DFT results

## Fe2Mn2Ni3Pd (No. 99), -1.5% uniaxial strain parallel to [001]
PBEsol results
lattice constant a: 2.651 Å
lattice constant c: 13.51 Å
density: 8.813 g/cm³
mean distance to the nearest neighbour: 2.493 Å
shortest distance from Fe to its first shell of neighbours: 2.459 Å
longest distance from Fe to its first shell of neighbours: 2.651 Å

## C4GeSi4Sn (No. 156), +1.5% (0001) biaxial strain
rev-vdW-DF2 results
volume: 13.8 Å³/atom

## Ba2BiO6Ta (No. 123)
PBE results
volume: 16.4 Å³/atom

## C2CrMo (No. 123)
MACE-MPA-0 (machine-learned potential) results
volume: 9.4 Å³/atom

## RuSiZr (No. 189), biaxially strained by -3% in the (0001) plane, cell otherwise fixed
PBE results
theoretical band gap: 0.00 eV
measured: unstrained RuSiZr (Fe2P type, P-62m): band gap = 0 eV (a metal, no gap)

## B2 TiAl (Pm-3m)
LDA results
volume: 15.3 Å³/atom

## Ga12Th (No. 225)
r2SCAN results
formation energy: 0.03 eV/atom

## AlAs4B3 (No. 215), -1.5% (001) biaxial strain
RPBE+D3 results
volume: 15.9 Å³/atom

## ordered Ge0.5Si0.5O2 (No. 65), +1.5% (001) biaxial strain
HSE06@PBE results
theoretical band gap: 4.84 eV

## O5SbTa (No. 107), at a pressure of 8 GPa
r2SCAN results
lattice constant a: 5.259 Å
lattice constant c: 8.794 Å
density: 5.226 g/cm³
mean distance to the nearest neighbour: 1.864 Å
shortest distance from Sb to its first shell of neighbours: 1.878 Å
longest distance from Sb to its first shell of neighbours: 1.884 Å

## PtS4Zr (No. 10), +2% [010] uniaxial strain, lateral dimensions fixed
PBE+D3(BJ) results
theoretical band gap: 0.56 eV

## MnCoNi6 (P4/mmm)
PET-OMat-S (machine-learned potential) results
formation energy: -0.05 eV/atom

## PtS2 (No. 164), +2% uniaxial strain parallel to [1-100]
PBE+D3(BJ) results
remark: doubtful: differences from other cells or methods may come from unequal k-meshes, smearings or other settings; without LO-TO splitting
highest zone-center phonon frequency: 330 cm-1
measured: PtS2 (P-3m1): highest zone-centre phonon = 343 cm⁻¹ (film, Raman)

## tetragonal CaO3Ti, -1% uniaxial strain parallel to [110]
r2SCAN results
remark: doubtful
mean electron effective mass: 0.82 m_e

## CrGe3La (No. 194), -1.5% (11-20) biaxial strain
PET-OMat-S (machine-learned potential) results
energy relative to the unstrained cell: 5.114 meV/atom
mean in-plane stress, positive in tension: -2.929 GPa

## Cl4CrFe (No. 8), -1.2% (001) biaxial strain
rev-vdW-DF2 results
lattice constant a: 6.220 Å
lattice constant b: 3.417 Å
lattice constant c: 11.71 Å
density: 3.337 g/cm³
mean distance to the nearest neighbour: 2.410 Å
shortest distance from Fe to its first shell of neighbours: 2.446 Å

## AlB2-type B2Zr
PBE results
density of states within about 0.2 eV of the Fermi level: 0.104 states/eV per atom

## AsGaInN (No. 160), shear strain of +1.12% between the [0001] and [1-100] directions
PBEsol results
theoretical band gap: 0.00 eV

## BaO6SrTi2 (No. 225)
SevenNet-l3i5 (machine-learned potential) results
formation energy: -3.11 eV/atom

## Ga3In3N4Sb2 (No. 8), +3% (100) biaxial strain
PBEsol results
mean in-plane stress, positive in tension: 3.222 GPa

## GaP2Y (No. 115)
r2SCAN results
elastic constant C44: -6.63 GPa

## NbMoO5 (Amm2)
PBEsol results
density of states within about 0.2 eV of the Fermi level: 0.276 states/eV per atom
spin polarisation near the Fermi level: 23.86 %

## HfNiSi4Ti2 (No. 6)
PET-OMat-S (machine-learned potential) results
shear modulus (Hill average): 54.18 GPa
Young's modulus (Hill average): 143.4 GPa
Poisson's ratio (Hill average): 0.323
longitudinal speed of sound in a polycrystal: 5.779 km/s
transverse speed of sound in a polycrystal: 2.953 km/s
elastic Debye temperature: 400.5 K

## Ba2Ge (No. 62), -1% uniaxial strain parallel to [100]
SevenNet-l3i5+D3(BJ) (machine-learned potential) results
volume: 38.7 Å³/atom
measured: unstrained Ba2Ge (Pnma): volume = 38.42 Å³/atom (diffraction)

## AgCu2Ni (No. 166)
PBE results
density of states within about 0.2 eV of the Fermi level: 0.547 states/eV per atom
mean Fermi velocity: 5.333 10⁵ m/s

## TiNbSi2 (Cmmm), +1.2% biaxial strain in the (001) plane
PBE results
density of states within about 0.2 eV of the Fermi level: 0.518 states/eV per atom
energy relative to the unstrained cell: 2.627 meV/atom
mean in-plane stress, positive in tension: 2.246 GPa

## AlN8ScY6 (No. 12)
PBEsol results
lattice constant a: 21.84 Å
lattice constant b: 3.340 Å
lattice constant c: 5.816 Å
density: 5.643 g/cm³
mean distance to the nearest neighbour: 2.337 Å
β of the conventional cell: 95.44 °

## Sn2GeSi (R3m), +2.4% uniaxial strain along [11-20]
PBE results
mean transverse strain: -0.688 %

## ordered NiGe0.5Si0.5 (No. 25), +1% uniaxial strain parallel to [100]
r2SCAN results
density of states within about 0.2 eV of the Fermi level: 0.287 states/eV per atom
mean Fermi velocity: 6.212 10⁵ m/s

## Gd2N3Ti (No. 71), +2% (100) biaxial strain
PBEsol results
longest distance from Ti to its first shell of neighbours: 2.405 Å
strain normal to the (100) plane: -1.126 %

## Au8S (No. 71)
MACE-MPA-0 (machine-learned potential) results
formation energy: 0.21 eV/atom

## HAlO2 (Pmn21)
LDA results
theoretical smallest direct gap: 5.981 eV